With r²SCAN, we obtain for tin silicide (SnSi₃) [P4̄m2] an atomic volume of 23.5 Å³/atom.
With GGA-PBEsol, we obtain for the Fe-Ru compound FeRu [R3̄m] (remark: not the ground state) an atomic volume of 12.2 Å³/atom.
Calculations on mercury cadmium sulfide (HgCdS₂) [P6₃mc] with Stillinger-Weber (force field) yield an atomic volume of 25.0 Å³/atom.
With rev-vdW-DF2, we obtain for W₂Sn₂S₇Se [Cm] an atomic volume of 21.8 Å³/atom.
With PBE+D3, we obtain for CuPt-ordered In2AsSb [R3m] an atomic volume of 32.5 Å³/atom.
With PBE+D3, we obtain for BiSb₃Te₆ [R3m] an atomic volume of 33.5 Å³/atom.
With GGA-PBEsol, we obtain for YAlO3 [R-3c] (started as R3c) an atomic volume of 10.1 Å³/atom. When YAlO3 (P63/mmc) is measured, the volume is 12.34 Å³/atom (diffraction).
Calculations on lutetium silver nickel oxide (LuAg₂NiO₄) [C2/m] with GGA-PBE yield an atomic volume of 13.7 Å³/atom.